PBEsol predicts that the (100) face of cobalt niobium oxide (CoNbO4) (C2/m) (11.5 Å thick film) (remark: doubtful: the gap is so narrow that the bands may be crossed or inverted) has a computed minimum direct band gap of 0.105 eV.
HSE06@PBE predicts that the (100) face of lithium beryllium arsenide (LiBeAs) (P4/nmm) (11.3 Å thick film) has a computed minimum direct band gap of 2.307 eV.
PBE gives GaAlBAs3 (P3m1) a computed minimum direct band gap of 0.157 eV.
When bulk HgS (P3221) is measured, the band gap is 2.0 eV. HSE06 gives the (10-10) wurtzite HgS surface (14.4 Å thick film) a computed minimum direct band gap of 0.946 eV.
As measured, Si (Fd-3m) has a smallest direct gap of 3.4 eV (300 K). LDA predicts that diamond cubic Si (Fd-3m) has a computed minimum direct band gap of 2.526 eV.
When bulk Ge2In2O7 (C2/m) is measured, the band gap is 4.43 eV. LDA predicts that the (110) thortveitite-type Ge2In2O7 surface (5.2 Å thick film) has a computed minimum direct band gap of 1.560 eV.
Experiment gives bulk BaSnS2 (monoclinic, P21/c) a band gap of 2.4 eV. HSE06@PBE gives the (010) face of barium tin sulfide (BaSnS2) (P21/c) (18.1 Å thick film) a computed minimum direct band gap of 2.610 eV.
PBE predicts that a (11-20)-oriented film of cesium rubidium iodide (CsRbI2) (~11 Å slab cut parallel to {110} of the cubic parent structure, with Tl occupying the outermost Rb sites) has a computed minimum direct band gap of 3.482 eV.
PBEsol gives the (11-20) AlBN2 surface (R3m) (8.5 Å thick film) a computed minimum direct band gap of 2.568 eV.
LDA gives the (010) face of magnesium zinc oxide (Mg4ZnO5) (Immm) (4.2 Å thick film) a computed minimum direct band gap of 2.563 eV.
rev-vdW-DF2 gives ScAlN2 (P4/mmm) a computed minimum direct band gap of 0.706 eV.
r2SCAN gives the (100) BiCuOTe surface (P4/nmm) (4.0 Å thick film) (remark: doubtful: the gap is so narrow that the bands may be crossed or inverted) a computed minimum direct band gap of 0.834 eV.
HSE06@PBE predicts that a (110)-oriented film of SSeSn (~8 Å slab cut parallel to {100} of the cubic parent structure, with O occupying the outermost S sites) has a computed minimum direct band gap of 1.426 eV.
SCAN gives a 2D sheet of hafnium zirconium sulfide (Hf2ZrS6) (C2/m) (thickness 1 layer) a computed minimum direct band gap of 1.576 eV.
HSE06@PBE gives CdZnCl4 (C2/m) a computed minimum direct band gap of 5.142 eV.
In the lab, bulk GaN (P63mc) shows a band gap of 3.42 eV (direct). PBE0@PBE predicts that the (10-10) surface of wurtzite GaN (P63mc) (8.4 Å film) has a computed minimum direct band gap of 3.382 eV.